Computed values

Pd2NiSn4 in No. 166
functional: rMS-RPBEl
calculated energy gap: 0.00 eV

HfTi3C2N2 in C2/m
functional: SOGGA
calculated energy gap: 0.00 eV

ordered Sc2Se1.5Te0.25S1.25 in No. 10
functional: r2SCAN+D3(BJ)
calculated energy gap: 1.33 eV

Y3Au2Zn in No. 123, (110) surface, thickness t = 10.1 Å
functional: DFT-HSE06
calculated energy gap: 0.00 eV

MgAu8Al2 in No. 12
functional: SCAN+rVV10
calculated energy gap: 0.00 eV

hcp Hf in No. 194
functional: DFT (LDA)
calculated energy gap: 0.00 eV
experiment: band gap 0 eV (a metal, no gap)

AgCdInS3 in No. 8
functional: HISS
calculated energy gap: 1.73 eV

Ta2C in P-31m, (10-10) surface, 12.4 Å film
functional: DFT-HSE06
calculated energy gap: 0.00 eV
experiment: bulk Ta2C (hexagonal L'3 type, P63/mmc): band gap 0 eV (a metal, no gap)

NbMoCr3C2 in Cm
functional: DFT-HSE06
calculated energy gap: 0.00 eV

ordered CaSn0.5Si0.5O3 in No. 12
functional: r2SCAN+D3(BJ)-ATM
calculated energy gap: 3.76 eV

IrNi2 in No. 139, (001) surface, thickness t = 5.1 Å
functional: rVV10
calculated energy gap: 0.00 eV

NaAuSe2 in No. 14
functional: DFT-HSE06
calculated energy gap: 1.68 eV

NiAuIn2 in P-3m1
functional: HISS
calculated energy gap: 0.00 eV

ordered Sr0.5Ca0.5Co2GaB in No. 5
functional: r2SCAN0
remark: doubtful
calculated energy gap: 0.95 eV

ThNiSi in No. 109
functional: DFT (LDA)
calculated energy gap: 0.00 eV

MgTiO3 in No. 2
functional: HISS
calculated energy gap: 6.16 eV
experiment: MgTiO3 (geikielite, R-3): band gap 3.7 eV

CuPtSb in F-43m, (110) surface, 12.9 Å film
functional: BLYP
calculated energy gap: 0.00 eV

Cs3Te2Se2 in P-1, (110) surface, 8.8 Å film
functional: DFT-HSE06
calculated energy gap: 1.47 eV

Rb2PdF3Br in Amm2, (110) surface, 3.6 Å film
functional: DFT-r2SCAN
remark: doubtful: the cells may differ in a second way, such as a distortion that only some of them made, so their differences needn't come from the stated change
calculated energy gap: 2.41 eV

PdNi4, slab cut parallel to the (110) plane, slab thickness ca. 9 Å, Miller indices {100} in the underlying cubic lattice, Pt substitution at the outermost Pd positions
functional: HISS
calculated energy gap: 0.00 eV

PtNi5 in No. 123, (110) surface, thickness t = 7.3 Å
functional: optPBE-vdW
calculated energy gap: 0.00 eV

InSbGeTe4 in No. 160, 2D slab, thickness of 2 layers
functional: HSEsol
calculated energy gap: 0.32 eV

Co2Pd2Ni in No. 107, (110) surface, thickness t = 7.4 Å
functional: DFT-HSE06
calculated energy gap: 0.00 eV

Pt3CuAl2 in P4/mmm, (110) surface, 4.0 Å film
functional: DFT-HSE06
calculated energy gap: 0.00 eV

Ca2Ir2Al3 in No. 12, (100) surface, thickness t = 9.4 Å
functional: DFT-PBEsol
calculated energy gap: 0.00 eV

ZrPd2Si2 in No. 36, (010) surface, thickness t = 22.4 Å
functional: DFT-HSE06
calculated energy gap: 0.00 eV

UMoC2 in Pnma, (001) surface, 16.5 Å film
functional: HISS
calculated energy gap: 0.00 eV

Hf5RhSb2 in No. 140, (101) surface, thickness t = 4.9 Å
functional: DFT-HSE06
calculated energy gap: 0.00 eV

LaY4Al5 in No. 123
functional: HSE03+SOC
calculated energy gap: 0.00 eV

Zr in Fm-3m, (110) surface, 4.7 Å film
functional: DFT (LDA)
calculated energy gap: 0.00 eV
experiment: bulk Zr (P63/mmc): band gap 0 eV (a metal, no gap)

Ti2TaMoS8 in No. 44
functional: rev-vdW-DF2
calculated energy gap: 0.00 eV

Ir2O2F3 in No. 15, (110) surface, thickness t = 8.7 Å
functional: DFT-r2SCAN
calculated energy gap: 0.00 eV